| Compound | Symmetry | Case | Theory | Remark | Result | experiment |
|---|---|---|---|---|---|---|
| LaGdO3 | P3m1, No. 156 | -1% equibiaxial strain in (0001) | MACE-MPA-0 (machine-learned potential) | - | volume 15.4 Å³/atom | - |
| 1T-RhTe2 | - | - | r2SCAN | - | N(E) within ~0.2 eV of E_F 0.541 states/eV per atom; average Fermi velocity 6.186 10⁵ m/s | - |
| Zr2CN | P4/mmm, No. 123 | - | SevenNet-0 (machine-learned potential) | - | B_0 240 GPa | - |
| ordered Hf0.75Zr0.25N | Cmmm, No. 65 | -0.75% equibiaxial strain in (001) | MACE-MPA-0 (machine-learned potential) | - | elastic strain energy 1.932 meV atom⁻¹; direction-averaged in-plane stress σ_ip (positive for tension) -3.552 GPa | - |
| θ-Al2O3 | C2/m | at 5 GPa | HSE06@PBE | - | calculated direct gap E_g,dir 6.928 eV | Al2O3 (α, R-3c) at ambient pressure: band gap = 8.8 eV (300 K) |
| Mn6InSb | P-6m2 | spins alternating (0001) planes | MS2 | - | magnetic moment per atom 0.01 Bohr magnetons per atom | - |
| Sn2GeSiO8 | I-4, No. 82 | - | PBEsol | - | calculated direct gap E_g,dir 1.604 eV | - |
| shandite Ni3Sn2S2 | - | P = 20 GPa | PBEsol | - | lattice parameter a 5.100 angstrom; c lattice constant 12.66 angstrom; theoretical density 8.345 g/cm³; average nearest-neighbor distance ⟨d_NN⟩ 2.262 angstrom; distance from sulfur to the closest atom in its first coordination shell 2.143 angstrom; longest S bond length in the first coordination shell 2.143 angstrom | Ni3Sn2S2 (R-3m) at ambient pressure: a = 5.459, c = 13.169 Å (diffraction); Ni3Sn2S2 (rhombohedral, R-3m) at ambient pressure: density = 6.97 g/cm³ (calculated from X-ray cell) |
| KAlO2 | Fd-3m, No. 227 | - | PET-MAD-S 1.6 (machine-learned potential) | - | volume 15.9 Å³/atom | KAlO2 (Pbca): volume = 14.35 Å³/atom (diffraction) |
| WNbS4 | - | two-dimensional (2D) nanosheet | PW91 | - | N(E) within ~0.2 eV of E_F 0.447 states/eV per atom | - |
| GaAl2N3 | P3m1, No. 156 | - | PBEsol | - | B_0 198 GPa | - |
| Sc2Ge2S5 | P-3m1 | - | PBE0 | - | calculated direct gap E_g,dir 2.060 eV | - |
| Ni2Co3Al3 | P4mm | - | MACE-MPA-0 (machine-learned potential) | - | lowest optical phonon frequency at Γ (imaginary shown as negative) 108.8 cm^-1 | - |
| Cs2LiGaCl6 | Fm-3m | - | PBE | - | Hill shear modulus 7.18 GPa; E_Hill 19.26 GPa; C11 22.74 GPa; C12 18.87 GPa; C44 15.83 GPa | - |
| KLaTi2O6 | Amm2, No. 38 | P = 2 GPa | PBE | - | volume 12.1 Å³/atom | - |
| BaSnZr2O6 | Cmcm, No. 63 | - | r2SCAN | - | E_form -3.14 eV per atom | - |
| Co4B3 | C2/c, No. 15 | +1.5% equibiaxial strain in (100) | PBE | - | calculated bandgap 0.00 eV | - |
| NiBrI | R3m, No. 160 | +1% equibiaxial strain in (0001) | LDA | - | maximum local spin moment 1.211 μB | - |
| TaNbO5 | I4mm | - | PET-OMAD-S+D3(BJ) (machine-learned potential) | - | volume 18.7 Å³/atom | - |
| Si8C7Ge | Pm | +2.4% uniaxial strain along [001], other dimensions held | PBE | - | N(E) within ~0.4 eV of E_F 0.080 states/eV per atom; elastic strain energy 7.484 meV atom⁻¹; uniaxial stress σ (positive in tension) 9.035 GPa | - |
| SiO2 | Imma | -0.8% biaxial strain in the (100) plane | Tersoff (force field) | without LO-TO splitting | ω_max(Γ) 1254 cm^-1 | unstrained SiO2 (rutile (stishovite), P42/mnm): highest zone-centre phonon = 967 cm⁻¹ (Raman scattering) |
| GeSi2N4 | Pm, No. 6 | +1.12% shear, axes [001] and [010] | GFN1-xTB (tight binding) | - | calculated bandgap 3.96 eV | - |
| rutile (TiO2) | - | - | PBEsol | - | calculated bandgap 1.90 eV | band gap = 3.0 eV (rutile, bulk) |
| LiZnAuSn | F-43m, No. 216 | P = 6 GPa | r2SCAN | - | lattice parameter a 6.394 angstrom; theoretical density 9.857 g/cm³; average nearest-neighbor distance ⟨d_NN⟩ 2.769 angstrom; distance from tin to the closest atom in its first coordination shell 2.769 angstrom; longest Sn bond length in the first coordination shell 2.769 angstrom; relative volume change -6.335 % | - |
| YSc2InN4 | Pmmm, No. 47 | - | MACE-MPA-0 (machine-learned potential) | - | Hill shear modulus 121.0 GPa; E_Hill 296.3 GPa | - |
| Pb3SnS4 | P4/mmm | - | PBE | doubtful | C44 17.06 GPa; Poisson's ratio (Hill) 0.269; longitudinal sound speed in the polycrystalline material 3.602 km/s; isotropic aggregate V_S 2.026 km/s; θ_D^el 224.8 K | - |
| AuAg3 | Cmmm, No. 65 | +1.2% shear, axes [010] and [100] | PBE | - | calculated bandgap 0.00 eV | - |
| Ga3As2Sb | I-4m2, No. 119 | - | PET-OMAD-S (machine-learned potential) | - | B_0 57 GPa | - |
| Ti3VSi8 | Amm2 | -1.6% biaxial strain in the (001) plane | RPBE | - | N(E) within ~0.4 eV of E_F 0.372 states/eV per atom | - |
| Ga2AlAs3 | I-4m2, No. 119 | - | PET-OMAD-S (machine-learned potential) | - | B_0 65 GPa | - |
| Li2AgF3 | C2/m | - | PBE | - | lattice parameter a 5.431 angstrom; cell length b 9.439 angstrom; c lattice constant 5.493 angstrom; theoretical density 4.435 g/cm³; average nearest-neighbor distance ⟨d_NN⟩ 2.068 angstrom; β angle of the conventional unit cell 108.1 deg | - |
| ε-Bi2O3 | - | -1% equibiaxial strain in (100) | CHGNet 0.3.0 (machine-learned potential) | doubtful: it relaxed to a cell whose proportions differ from the given one's by over 8% | volume 17.1 Å³/atom | unstrained Bi2O3 (Pccn): volume = 17.62 Å³/atom (293 K, diffraction) |